First-principles data

formula; symmetry; system; measured; theory; remark; result
trigonal CdPb2I6; P-31m, trigonal; -; -; r2SCAN+rVV10; -; "a 7.764 Å; unit cell dimension c 7.035 Å; density ρ 5.825 g/cm³; average distance from each atom to its closest neighbor 3.074 Å"
spinel zinc gallate; Fd-3m, cubic; uniaxial [001] strain of -0.8%; -; r2SCAN; -; "energy relative to the unstrained structure 0.341 meV atom⁻¹; longitudinal stress in uniaxial tension (+) or compression (−) -1.237 GPa"
rhombohedral RbIBr6; R-3m, rhombohedral; -; -; r2SCAN; doubtful: two programs disagree under PBEsol; "589 nm reflectivity 48.02 %; absorption index k at 589 nm 2.529"
orthorhombic Pt2Nb2GeSi; Pmc2_1, orthorhombic; -; -; LAK; doubtful: it includes the strain energy of another functional's geometry; formation energy from the elements -0.71 eV atom⁻¹
monoclinic Si4Se5S; C2/m, monoclinic; -; -; MACE-MPA-0 (machine-learned potential); doubtful: it relaxed to a cell whose proportions differ from the given one's by over 8%; volume per atom 21.7 Å³/atom
PdPbS; Pca21; -; -; r2SCAN; -; bulk modulus 92 GPa
trirutile Bi2MgO6; -; biaxially strained by +2% in the (001) plane; unstrained Bi2MgO6 (P42/mnm): optical gap 1.8 eV (diffuse reflectance); r2SCANh; -; calculated smallest direct gap 0.746 eV
NaIn2GaI4; P2/m; -; -; GAM; -; volume per atom 44.1 Å³/atom
orthorhombic RuCr3Mo2Mn2; Pmmm, orthorhombic; -; -; MACE-MPA-0 (machine-learned potential); -; bulk modulus 196 GPa
monoclinic Rb4ZnCdSiSn; Cm, monoclinic; -; -; r2SCANh; -; calculated bandgap 0.89 eV
rhombohedral Ir4MoTi3; R-3m, rhombohedral; -; -; PBEsol; -; formation energy from the elements -0.61 eV atom⁻¹
tetragonal Sn2CrO6; P4_2/mnm, tetragonal; uniaxial [110] strain of -1.6%; -; r2SCAN; -; volume per atom 11.1 Å³/atom
CaSb2RuO6; R3; -4.5% uniaxial strain along [0001]; -; PBEsol; -; net spin moment 0.20 μ_B/atom
tetragonal Os2YGeP; I4mm, tetragonal; -; -; MACE-MPA-0 (machine-learned potential); -; min. optical phonon freq. at Γ (imag. as negative) 77.50 cm-1
tetragonal Al4NiY2Ge2; I4/mmm, tetragonal; -; -; PBEsol+DMFT; -; "largest persistent d-electron local moment in the paramagnet 0.032 Bohr magnetons; largest instantaneous d-shell magnetic moment 0.954 Bohr magnetons; quasiparticle mass renormalisation 1.013"
tetragonal Ni2PtCo; I-4m2, tetragonal; -; -; HSE12; doubtful: the run may have ended in a false, metastable or unconverged electronic or spin state; "density of states N(E) averaged over approximately E_F ± 0.2 eV 0.386 states/eV per atom; spin polarization near the Fermi level -55.38 %"
C18H4F4N4S4; P-1; at 3 GPa; C18H4F4N4S4 (P-1): a = 3.855, b = 6.64, c = 16.61 Å (single crystal, single-crystal X-ray diffraction, on the paper's own axes); HSE06+D3; -; "a 4.127 Å; unit-cell parameter b 6.253 Å; unit cell dimension c 14.66 Å; density ρ 2.185 g/cm³; average distance from each atom to its closest neighbor 1.315 Å; shortest H nearest-neighbour distance 1.076 Å"
orthorhombic In5Au8Ni; Amm2, orthorhombic; -; -; PBEsol+DMFT; -; "largest persistent d-electron local moment in the paramagnet 0.165 Bohr magnetons; largest instantaneous d-shell magnetic moment 0.980 Bohr magnetons; quasiparticle mass renormalisation 1.182"
hexagonal Sn3NiRh2La3; P-62m, hexagonal; -; -; MACE-MPA-0 (machine-learned potential); -; min. optical phonon freq. at Γ (imag. as negative) 72.94 cm-1
Cu3Ag2In; C2; on the lattice of Ag2Au3In; -; PBEsol; -; density of states N(E) averaged over approximately E_F ± 0.2 eV 0.346 states/eV per atom
tetragonal Ni4Co4N; I4/mmm, tetragonal; uniaxial [001] strain of +2.4%; -; PBEsol; -; "a 4.953 Å; unit cell dimension c 7.369 Å; density ρ 8.902 g/cm³; average distance from each atom to its closest neighbor 1.988 Å; shortest Ni nearest-neighbour distance 1.892 Å; first-shell Ni bond distance (max.) 2.543 Å"
rhombohedral CuSrF6; R-3m, rhombohedral; -; -; SevenNet-0 (machine-learned potential); without LO-TO splitting; highest Γ-point phonon frequency 505 cm-1
hexagonal perovskite barium nickelate; -; biaxially strained by -2% in the (11-20) plane; -; HSE06; -; effective mass of electrons 1.33 mₑ
hexagonal PbRbP; P6_3mc, hexagonal; -; -; r2SCAN; -; effective mass of electrons 0.21 mₑ
Co2Cu5Al; R-3m; +0.75% uniaxial strain along [0001]; -; PBEsol; -; volume per atom 11.6 Å³/atom
tetragonal TlCuS2; P-4m2, tetragonal; -; TlCuS2 (I-42d): formation enthalpy -93.59 kJ/mol, or -0.2425 eV/atom (298 K, EMF with Cu4RbCl3I2 solid electrolyte); PBEsol; -; formation energy from the elements -0.25 eV atom⁻¹
tetragonal Sn4NiMn; P4/mmm, tetragonal; -; -; PBEsol+DMFT; not the ground state; "largest persistent d-electron local moment in the paramagnet 3.284 Bohr magnetons; largest instantaneous d-shell magnetic moment 3.464 Bohr magnetons"
rhombohedral Al3Ga2InP6; R3, rhombohedral; constrained to the InGa2Al3As6 lattice; -; HSE06; -; calculated bandgap 1.99 eV
cubic Y4C3; I-43d, cubic; pressurized to 1.5 GPa; -; PBEsol; doubtful: the gap is so narrow that the bands may be inverted; reciprocal of the direction-averaged inverse hole effective mass 0.110 mₑ
rhombohedral ScAlO3 (scandium aluminate); R-3, rhombohedral; -; -; SCAN; -; effective mass of electrons 3.92 mₑ
monoclinic Sn9Ge3Si8; C2, monoclinic; -; -; BEEF-vdW; -; volume per atom 28.0 Å³/atom
rhombohedral SrBaSbI; R3m, rhombohedral; -; -; PBEsol; -; formation energy from the elements -1.46 eV atom⁻¹